DFT results

Formula  Symmetry  Case  Method  Remark  Result  observed
Nb$_{5}$Ge  Cmmm  -  PET-MAD-S 1.6 (machine-learned potential)  -  elastic Debye temperature θ$_{D}$ 303.4 K  -
CuAu-ordered copper indium sulfide  -  -  HSE06  -  calculated E$_{g}$ 1.16 eV  CuInS2 (tetragonal, I-42d): band gap = 1.5 eV (direct)
In$_{2}$AlGaB$_{2}$P$_{6}$  P1  -  HSE06  -  mean atomic volume 18.5 A^3/atom  -
In$_{2}$AlGaS$_{4}$  C2  -  PBEsol  -  ρ 3.657 g/cm^3; average nearest-neighbor distance ⟨d$_{NN}$⟩ 2.435 Å; a 10.72 Å; unit-cell edge length b 5.864 Å; lattice parameter c 7.071 Å; lattice parameter β (conventional cell) 111.8 degrees  -
LiCaZnF$_{6}$  P312  -  HSE06  doubtful: a missing or small moment may come from starting with too little spin, or none  calculated E$_{g}$ 0.00 eV  -
MgLaPd2Ga  I-4m2  -  rev-vdW-DF2  -  mean atomic volume 20.8 A^3/atom  -
Ba2SrCa  Imm2  -  SOGGA  -  electronic density of states near the Fermi level (within about 0.4 eV) 1.401 states/eV per atom  -
MgCuF4  P21/c  on the lattice of MgAgF4  LDA  -  magnetic moment per atom 0.17 μB/atom  -
Nb2W2CN  I-4m2  -  SevenNet-l3i5 (machine-learned potential)  without LO-TO splitting  highest-frequency Γ mode without LO–TO splitting 599 cm^-1  -
δ′-NbN  P63/mmc  +1.6% uniaxial strain along [0001], other dimensions held  PBEsol  -  product of resistivity and electron mean free path in the ab plane 26.23 10⁻¹⁶ Ω m²; ρλ figure of merit for c-axis transport 17.99 10⁻¹⁶ Ω m²; E(ε) − E(0) 5.323 meV/atom; stress along the uniaxial loading direction (positive for tension) 10.10 GPa  -
BaHSBr  P6$_{3}$mc  -  MS0  -  calculated E$_{g}$ 4.44 eV  -
HfPtS$_{2}$Se$_{2}$  C2/m  -  HISS+SOC  -  calculated E$_{g}$ 1.26 eV  -
Ni$_{4}$SnSiO$_{8}$  F-43m  pressure: 2 GPa  rigid-ion Morse (force field)  -  mean atomic volume 10.4 A^3/atom  -
Cu2ZnSnS4  I-4  -4.5% uniaxial strain along [001]  GLLB-SC  -  calculated E$_{g}$ 1.11 eV  -
CsRbLi$_{2}$I$_{4}$  Imm2  (100) biaxial strain, ε = +2%  HSE06+BSE  -  binding energy of the lowest Q = 0 exciton 0.584 eV; real part of the complex refractive index at 589 nm with excitonic effects 1.961  -
TaRh$_{2}$Al  P4/mmm  -  PBEsol  -  electronic density of states near the Fermi level (within about 0.2 eV) 0.504 states/eV per atom; Fermi velocity averaged over the Fermi surface 5.901 10⁵ m/s  -
nickel carbide  R-3c  +1% axial strain in the [11-20] direction  MACE-MPA-0 (machine-learned potential)  -  E(ε) − E(0) 0.581 meV/atom; stress along the uniaxial loading direction (positive for tension) 1.905 GPa  -
AlSn$_{3}$Cu$_{2}$  Fmm2  -  MACE-MPA-0 (machine-learned potential)  without LO-TO splitting  highest-frequency Γ mode without LO–TO splitting 150 cm^-1  -
Ag$_{2}$AcLaSe$_{4}$  P2/m  -  HSE06  -  elastic Debye temperature θ$_{D}$ 138.4 K  -
Cs$_{3}$RbNa$_{4}$Se$_{2}$Te$_{2}$  I4mm  -  HSE06  -  calculated E$_{g}$ 2.82 eV  -
silver hexafluoroantimonate  R-3  pressure: 12 GPa  r2SCAN  without LO-TO splitting  highest-frequency Γ mode without LO–TO splitting 681 cm^-1  -
HfTiMoPd  P4mm  -  TM  -  formation enthalpy -0.41 eV per atom  -
Hg$_{4}$Se$_{3}$Te  P3m1  -  PBEsol  -  formation enthalpy -0.18 eV per atom  -
HfTiMnNi  P4mm  -  r²SCAN+rVV10  doubtful: it includes the strain energy of another functional's geometry  formation enthalpy -0.28 eV per atom  -
LaPtNiAl  R3m  -  PET-OMat-S (machine-learned potential)  -  lowest Γ-point phonon frequency excluding acoustic modes (imaginary reported as negative) 82.58 cm^-1  -
NaBaLaI$_{6}$  P3  -  MACE-MPA-0 (machine-learned potential)  -  VRH shear modulus G 9.82 GPa; Young's modulus E in the Hill approximation 25.54 GPa; single-crystal elastic constant C11 31.26 GPa; single-crystal elastic constant C12 13.59 GPa; single-crystal elastic constant C13 18.13 GPa; single-crystal elastic constant C33 29.85 GPa  -
orthorhombic Ti3WCN  Imm2  -  rev-vdW-DF2  doubtful: it includes the strain energy of another functional's geometry  formation enthalpy -0.88 eV per atom  -
InAl$_{4}$N$_{5}$  R-3m  -  PET-OMat-S+D3(BJ) (machine-learned potential)  -  lowest Γ-point phonon frequency excluding acoustic modes (imaginary reported as negative) 118.6 cm^-1; average lattice thermal conductivity at 300 K 16.80 W/(m K); lattice thermal conductivity perpendicular to the c axis at 300 K 19.64 W/(m K); c-axis lattice thermal conductivity at 300 K 11.11 W/(m K); isotropic average of the lattice thermal conductivity tensor at 300 K in the absence of isotopic disorder 16.81 W/(m K)  -
Mo$_{4}$GeC$_{2}$Sb  P-6m2  -  HSE03  -  calculated E$_{g}$ 0.00 eV  -
SnB$_{2}$O$_{3}$F$_{2}$  P31m  -  RS-DDH+SOC  -  calculated E$_{g}$ 6.85 eV  band gap = 5.1 eV (powder, UV-vis reflectance)
NbWGe$_{2}$Si$_{2}$  Cmmm  -  PBEsol  -  electronic density of states near the Fermi level (within about 0.2 eV) 0.270 states/eV per atom; VRH shear modulus G 154.6 GPa; Young's modulus E in the Hill approximation 365.0 GPa; unscreened plasma energy averaged over polarisation directions 4.186 eV; mean ρ$_{0}$ × λ over crystal directions 17.61 10⁻¹⁶ Ω m²; Poisson's ratio (Voigt–Reuss–Hill average) 0.180  -
CsMgN$_{3}$O$_{6}$  R3  -  r²SCAN0+SOC  -  calculated E$_{g}$ 5.92 eV  -